Benchmark for Rb2Hg7 (P-3m1)

Lattice constant a
- calculated, DFT (PBEsol): 6.829 Å
- lab: 6.843 Å (Rietveld refinement of powder diffraction data)

Lattice constant c
- calculated, DFT (PBEsol): 6.458 Å
- lab: 6.577 Å (Rietveld refinement of powder diffraction data)